Simulation summary

Cs₂LiVS₄ [Fddd], (1 0 0) slab, 5.8 Å slab by DFT (PBEsol) => E_vac − E_CBM 3.6 eV
PtTeS, isolated sheet by HSE06@PBE => E_vac − E_CBM 4.2 eV
t-hafnium dioxide, (1 0 0) slab, 7.2 Å slab by DFT (PBE) => E_vac − E_CBM 2.1 eV [observed: HfO2 (phase not stated): electron affinity = 2.7 eV]
ZrPtS₂Se₂, I-for-S substitution (next to 1 Pt and 2 Zr) in a sheet, 8.33% I doping by DFT (PBE) (remark: doubtful) => E_vac − E_CBM 5.3 eV
r-boron nitride [R3m], isolated sheet, N = 4 layers by DFT-LDA (remark: doubtful) => E_vac − E_CBM 1.9 eV [observed: BN (cubic, F-43m): electron affinity = -0.3 eV]
HInO₂ [Pmn2₁], (1 0 0) slab, 8.3 Å slab by PW91 => E_vac − E_CBM 4.6 eV
ordered Zr₀.₅Ti₀.₅Se₀.₅S₂.₅, isolated sheet by DFT-LDA (remark: doubtful) => E_vac − E_CBM 5.4 eV
CuPt-ordered InP₀.₅As₀.₅, (112̄0) slab, 8.5 Å slab by DFT (PBEsol) => E_vac − E_CBM 4.0 eV
HfSn₃S₈ [C2/m], isolated sheet, N = 2 layers by PBE+D3(BJ) => E_vac − E_CBM 5.8 eV
tin(IV) oxide (SnO₂) [P3₂21], (0001) slab, 8.3 Å slab by DFT (PBEsol) => E_vac − E_CBM 5.6 eV [observed: SnO2 (P42/mnm): electron affinity = 4.8 eV]
ordered Mg₀.₅Cd₀.₅S₀.₅Se₀.₅ [R3m], (112̄0) slab, 8.3 Å slab by DFT (PBEsol) => E_vac − E_CBM 4.0 eV
alpha-germanium(II) selenide [Pnma], isolated sheet, N = 2 layers by RPBE => E_vac − E_CBM 3.4 eV [observed: GeSe (Pnma): electron affinity = 4.27 eV (ionisation energy less the band gap)]
Sb₂STe₂ [R3m], isolated sheet, 1L by PBE+D3(BJ) (remark: doubtful) => E_vac − E_CBM 4.8 eV
cubic dilithium sulfide, (1 1 0) slab, 4.0 Å slab by WC => E_vac − E_CBM 1.7 eV
TiNiSi [F-43m], (110) surface, 7.9 Å film by DFT (r2SCAN) => E_vac − E_CBM 4.0 eV
In₃PSb₂ [Imm2], (0 1 0) slab, 6.7 Å slab by DFT (PBEsol) => E_vac − E_CBM 4.5 eV
ordered InTe₀.₅S₀.₅, isolated sheet by DFT (PBEsol) (remark: doubtful) => E_vac − E_CBM 4.2 eV
BAl2P2As [Imm2], (100) surface, 9.2 Å film by PBE0@PBE => E_vac − E_CBM 4.0 eV
stishovite (silicon(IV) oxide), (0 0 1) slab, 5.4 Å slab by HSE06@PBE => E_vac − E_CBM 3.1 eV [observed: SiO2 (phase not stated): electron affinity = 0.9 eV]
Sc₂AlN₃ [P3̄m1], (101̄0) slab, 8.1 Å slab by DFT (PBE) => E_vac − E_CBM 3.1 eV
HfSnO₄ [Cmmm], (0 1 0) slab, 10.2 Å slab by DFT (PBEsol) => E_vac − E_CBM 5.7 eV
rock-salt potassium fluoride, (0 0 1) slab, 15.9 Å slab by HSE06@PBE => E_vac − E_CBM 0.6 eV
Si3As3N [P63/m], (0001) surface, 3.8 Å film by DFT (r2SCAN) => E_vac − E_CBM 3.6 eV
Hg₂ZnTe₃ [Imm2], (0 1 0) slab, 13.8 Å slab by DFT (PBEsol) => E_vac − E_CBM 4.4 eV
ordered In₀.₈Al₀.₂P₀.₄As₀.₆ [C2], (1 0 0) slab, 9.4 Å slab by DFT (PBE) => E_vac − E_CBM 3.3 eV
germanium(II) sulfide (GeS), isolated sheet by WC => E_vac − E_CBM 3.4 eV
indium(II) sulfide (InS) [P6₃/mmc], isolated sheet, N = 3 layers by DFT (PBEsol) => E_vac − E_CBM 4.8 eV
Bi₃SbTe₆ [Pm], isolated sheet, 1L by DFT-LDA => E_vac − E_CBM 3.9 eV
SnPtS₂Se₂ [P2/m], isolated sheet, N = 2 layers by DFT-LDA => E_vac − E_CBM 5.0 eV
bismuth oxyselenide (Bi₂O₂Se) [I4/mmm], (1 0 1) slab, 7.5 Å slab by PBE+D4 => E_vac − E_CBM 3.0 eV
CSi₂N₄ [P2₁/m], (0 1 0) slab, 5.5 Å slab by HSE06@PBE => E_vac − E_CBM 3.1 eV
ordered In₀.₅Al₀.₅P₀.₅Sb₀.₅ [P3m1], (112̄0) slab, 6.5 Å slab by DFT (r2SCAN) => E_vac − E_CBM 4.3 eV